Simulation summary

compound & symmetry & system & functional & remark & result & experiment \\
\hline
Ga2Al2Te3S3 & Cm & - & MACE-MPA-0+D3(BJ) (machine-learned potential) & - & mean atomic volume 24.0 Å³/atom & - \\
Ag2 As2 Hf1 & P-3m1 & - & PET-OMat-S (machine-learned potential) & - & compression modulus 91 GPa & - \\
SrAlGaTe4 & I222 & - & r2SCAN+D3(BJ) & - & total (electronic + ionic) dielectric constant 11.8 & - \\
Li2 O4 Rh1 Sc1 & P2/m & - & GGA-PBEsol & doubtful & relative permittivity εr (electronic contribution, averaged over directions) 5.678; polarization-averaged long-wavelength refractive index 2.383 & - \\
Ca1 F6 Hf1 & Fm-3m & - & HSE & doubtful & E_f -4.05 eV atom⁻¹ & - \\
HgZn2Te3 & C2221 & - & DD-RSH-CAM & - & calculated band gap 1.52 eV & - \\
Al5 Cu2 & C2/m & - & r²SCAN & - & λep 0.390; electron mean free path (EMFP) at 300 K 14.25 nm & - \\
Rh1 Ti2 & I4/mmm & +1% biaxial strain parallel to (100), zero out-of-plane strain & PET-MAD-S 1.6 (machine-learned potential) & without LO-TO splitting & highest optical phonon frequency at Γ 323 1/cm & - \\
Au1 Mg3 N1 & Pm-3m & - & rev-vdW-DF2 & - & calculated band gap 0.00 eV & - \\
Ag1 Cu1 Mo6 & Pm-3 & - & PET-OMat-S (machine-learned potential) & without LO-TO splitting & highest optical phonon frequency at Γ 238 1/cm & - \\
In1 Pt2 Zr1 & Fm-3m & - & mBEEF & - & mean atomic volume 17.7 Å³/atom & - \\
LiFeHf2O6 & R3 & - & HSE & - & calculated band gap 3.89 eV & - \\
N4 Ti3 W1 & P3m1 & - & GGA-PBEsol & - & calculated density 6.756 g/cm^3; average nearest-neighbor distance 1.933 Å; lattice parameter along the a axis 3.138 Å; unit-cell parameter c 11.05 Å; ⟨d⟩ from the Ti site to its 4 NNs 1.947 Å & - \\
MgScAu2Si2 & P-6m2 & - & SCAN & - & calculated band gap 0.00 eV & - \\
Li2AlRhO4 & P2/m & - & r2SCAN+D3(BJ)-ATM & - & calculated band gap 1.97 eV & - \\
As1 B3 N2 & P3m1 & at a pressure of 6 GPa & r²SCAN & - & bulk resistivity at room temperature 22.9 μΩ-cm & - \\
Mg2CdZnTe3Se & Pmm2 & - & GGA-PBEsol & - & polycrystalline P-wave velocity 3.628 km/s; aggregate shear-wave velocity VS 1.779 km/s; Debye temperature from elastic wave velocities 190.8 K & - \\
monoclinic InSe & C2/m & - & r2SCAN50 & - & calculated direct band gap 4.098 eV & InSe (rhombohedral, R3m): smallest direct gap = 1.35 eV \\
Ca6SnPbNF & F-43m & - & DFT-LDA & - & aggregate shear-wave velocity VS 3.157 km/s; Debye temperature from elastic wave velocities 369.5 K & - \\
Au2 K1 Na1 Te2 & Amm2 & - & r2SCAN+D3(BJ) & - & E_f -0.63 eV atom⁻¹ & - \\
Ba1 Hf1 N2 & I-42d & - & M05-2X & - & calculated direct band gap 5.689 eV & Ba1 Hf1 N2 (P4/nmm): smallest direct gap = 2.18 eV (298 K, diffuse reflectance) \\
Bi4 S3 Sb2 & P-3m1 & - & HSE06+D3 & without LO-TO splitting & highest optical phonon frequency at Γ 231 1/cm & - \\
Co2 Sn1 Zr2 & Cmmm & - & SOGGA & - & mean atomic volume 16.9 Å³/atom & - \\
As1 P2 Ta3 & Fdd2 & - & PET-MAD-S 1.6 (machine-learned potential) & - & G_VRH 101.9 GPa; E_Hill 255.3 GPa; largest normal-mode wavenumber at the simulation cell's Brillouin-zone center 393.1 1/cm; Poisson's ratio (Hill) 0.253; polycrystalline P-wave velocity 5.158 km/s; aggregate shear-wave velocity VS 2.965 km/s & - \\
Nb1 Zn2 & Immm & lattice parameters set to NbPd2 values & GGA-PBEsol & - & average DOS within approximately ±0.2 eV of the Fermi level 0.993 states/eV per atom; Fermi velocity averaged over the Fermi surface 3.018 10⁵ m/s & - \\
SnGe3 & R-3m & - & GGA-PBEsol & - & softest optical mode frequency at q = 0 (negative if unstable) 36.64 1/cm & - \\
wolframite indium tantalate & - & uniaxial strain ε = +0.5% along [010] & r2SCAN+SOC & - & E(ε) − E(0) 0.159 meV atom⁻¹; uniaxial stress σ (positive in tension) 0.845 GPa & - \\
Co1 Mn2 Zn1 & P4mm & at a pressure of 2.5 GPa & GGA-PBEsol & doubtful & softest optical mode frequency at q = 0 (negative if unstable) 170.3 1/cm & - \\
BaZnSi3 & I4mm & - & r2SCAN+SOC & - & E_f -0.19 eV atom⁻¹ & - \\
Ag2 Nb5 O16 Ta1 & P1 & - & vdW-DF2 & - & E_f -2.77 eV atom⁻¹ & - \\
PbF4 (lead tetrafluoride) & I4/mmm & +1.5% (001) biaxial strain & rev-vdW-DF2 & - & calculated direct band gap 2.078 eV & - \\
Ir1 Ru7 & Fm-3m & lattice parameters set to IrPt7 values & r²SCAN & - & average nearest-neighbor distance 2.778 Å; ⟨d⟩ from the Ru site to its 12 NNs 2.778 Å & - \\